Computed values

We ran MACE-MPA-0 (machine-learned potential) on Rb2CaThO4 (space group P2/m) and found that its bulk modulus K is 66 GPa. When WIr₂Ni (space group P4/mmm) is calculated with DFT-LDA, the electronic DOS in a window of about ±0.2 eV centered on the Fermi energy is 0.981 states/eV per atom and the mean Fermi velocity ⟨v_F⟩ is 2.886 10⁵ m/s. We ran DFT (PBEsol) on Hf₃SnC (space group Pm3̄m) and found that its ΔH_f is -0.51 eV/atom. We ran SevenNet-0 (machine-learned potential) on Zr₃W₂AlC₂ (space group P3m1) and found that its lowest zone-centre optic mode frequency (negative when imaginary) is 41.66 1/cm. When In₄GaAs₅ (space group Imm2) (-1% uniaxial strain along [100]) is calculated with DFT (r2SCAN), the unit-cell parameter a is 4.213 Å, the unit cell dimension b is 21.30 Å, the lattice constant c is 6.050 Å, the volumetric mass density is 5.529 g/cm3, the avg. NN distance r_NN is 2.564 Å and the shortest As–X distance (X in the first shell) is 2.462 Å. Experimentally, unstrained YC2 (I4/mmm) has a volume of 13.95 Å³/atom (diffraction). When alpha-YC₂ (+2% uniaxial strain along [110]) is calculated with N12, the atomic volume is 13.6 Å³ per atom. When W₆MoRh (space group Cmmm) is calculated with DFT (PBEsol), the Θ_D (elastic) is 355.9 K. When ScAgS2 (space group P-421m) is calculated with HSE12s, the atomic volume is 19.4 Å³ per atom.